Task: estimate the DFT-r2SCAN result for Ge2SiN4 in Cc (-3% uniaxial strain along [010]).
Answer: mean atomic volume 10.5 Å3/atom

Q: What does LAK give for TaWC in P3m1?
A: The mean atomic volume is 13.3 Å3/atom.

Task: estimate the DFT-PBEsol result for orthorhombic SnGeS3Se in Ima2 ((001) in-plane biaxial strain of -1.5%).
Answer: mean atomic volume 21.6 Å3/atom

Q: What does PET-OMAD-S+D3(BJ) (machine-learned potential) give for matlockite-type BaFCl in P4/nmm (at 1.5 gigapascals)?
A: The mean atomic volume is 21.3 Å3/atom.
As measured, BaFCl (P4/nmm) at ambient pressure has a volume of 23.25 Å³/atom (diffraction).

Task: estimate the PBE+D3(BJ) result for monoclinic InTe (indium monotelluride) in C2/m.
Answer: mean atomic volume 30.5 Å3/atom
In experiments on InTe (Fm-3m), the volume is 29.22 Å³/atom (diffraction).

Task: estimate the CHGNet 0.3.0 (machine-learned potential) result for tetragonal Ba2YTaO6 (barium yttrium tantalate) in P4/mmm (uniaxial strain ε = -1% along [110]).
Answer: mean atomic volume 15.6 Å3/atom

Task: estimate the DFT-PBE result for C in Fd-3m (+3% uniaxial strain along [001]).
Answer: mean atomic volume 5.8 Å3/atom
As measured, unstrained C (Fd-3m) has a volume of 5.67 Å³/atom (293 K, diffraction).

Q: What does DFT-r2SCAN give for B2 AuLi?
A: The mean atomic volume is 14.9 Å3/atom.

Task: estimate the Stillinger-Weber (force field) result for HgTe in F-43m.
Answer: mean atomic volume 33.7 Å3/atom
In the lab, HgTe (F-43m) shows a volume of 33.70 Å³/atom (diffraction).

Q: What does MACE-MPA-0 (machine-learned potential) give for tetragonal TaTiRu2 in P4/mmm ((100) in-plane biaxial strain of +1.5%)?
A: The mean atomic volume is 15.4 Å3/atom.

Q: What does DFT-PBE give for orthorhombic ordered TiGa0.5Al0.5 in Pmmm ((001) in-plane biaxial strain of +1%)?
A: The mean atomic volume is 16.2 Å3/atom.

Q: What does PBE+D3(BJ)-ATM+SOC give for NaNbO3 in R3m (-1.5% biaxial strain in the (0001) plane)?
A: The mean atomic volume is 12.3 Å3/atom.
In the lab, unstrained NaNbO3 (Pbcm) shows a volume of 11.89 Å³/atom (diffraction).

Q: What does SevenNet-0 (machine-learned potential) give for monoclinic Ni3Sn4 in C2/m (at 3 gigapascals)?
A: The mean atomic volume is 17.8 Å3/atom.
Experiment gives Ni3Sn4 (C2/m) at ambient pressure a volume of 17.86 Å³/atom (diffraction).

Q: What does DFT-PBEsol give for cubic CoNi3Pt8 in Pm-3m?
A: The mean atomic volume is 15.4 Å3/atom.

Q: What does PBE+D3(BJ) give for monoclinic Cs3BrI2 in C2/m (at 1.5 gigapascals)?
A: The mean atomic volume is 41.9 Å3/atom.

Q: What does DFT-PBE give for monoclinic In2PtBi2 in C2/c ((001) in-plane biaxial strain of +3.6%)?
A: The mean atomic volume is 27.0 Å3/atom.

Q: What does DFT-PBEsol give for Na2ScBiSb in P4/nmm?
A: The mean atomic volume is 30.3 Å3/atom.

Q: What does DFT-PBE give for tetragonal ordered Ge0.125Si0.875 in I-42m?
A: The mean atomic volume is 20.9 Å3/atom.

Task: estimate the rigid-ion Morse (force field) result for rhombohedral ordered Mg0.5Zn0.5O in R3m ((0001) in-plane biaxial strain of -3%).
Answer: mean atomic volume 11.5 Å3/atom

Q: What does PET-MAD-S 1.6 (machine-learned potential) give for trigonal Ga4PAsSb2 in P3m1?
A: The mean atomic volume is 25.1 Å3/atom.

Q: What does rigid-ion Morse (force field) give for monoclinic ordered Ge0.5Si0.5O2 in P21/c?
A: The mean atomic volume is 8.9 Å3/atom.

Q: What does SevenNet-0 (machine-learned potential) give for hcp Ru in P63/mmc?
A: The mean atomic volume is 14.0 Å3/atom.
Experimentally, it has a volume of 13.55 Å³/atom (diffraction).

Task: estimate the PBE+D3 result for otavite (cadmium carbonate) in R-3c.
Answer: mean atomic volume 11.8 Å3/atom
Measurements on it find a volume of 11.39 Å³/atom (diffraction).

Task: estimate the DFT-PBE result for cubic Li3SbO4 (lithium orthoantimonate) in P-43m.
Answer: mean atomic volume 20.0 Å3/atom
When Li3SbO4 (P2/c) is measured, the volume is 9.49 Å³/atom (293 K, diffraction).

Task: estimate the DFT-r2SCAN result for orthorhombic RuCo3PdSi10 in Imm2.
Answer: mean atomic volume 13.6 Å3/atom

Task: estimate the DFT-PBEsol result for hexagonal Ca3FeN3 in P63/m ((0001) in-plane biaxial strain of +1%).
Answer: mean atomic volume 15.6 Å3/atom

Task: estimate the DFT-r2SCAN result for tetragonal KSnO3 in P4mm.
Answer: mean atomic volume 16.5 Å3/atom

Task: estimate the DFT-r2SCAN result for Ba2ZrTaO6 in P4/mmm.
Answer: mean atomic volume 14.3 Å3/atom

Q: What does PET-OMat-S (machine-learned potential) give for TaNb2P3 in P2/m?
A: The mean atomic volume is 16.5 Å3/atom.

Q: What does PET-OMat-S (machine-learned potential) give for rock-salt titanium nitride in Fm-3m (uniaxial strain ε = +0.5% along [001])?
A: The mean atomic volume is 9.6 Å3/atom.
As measured, unstrained TiN (Fm-3m) has a volume of 9.49 Å³/atom (diffraction).

Task: estimate the DFT-PBE result for trigonal PbHg5Se6 in P3m1.
Answer: mean atomic volume 32.4 Å3/atom

Task: estimate the DFT-PBEsol result for NbW5 in Cmmm (at 6 GPa).
Answer: mean atomic volume 15.6 Å3/atom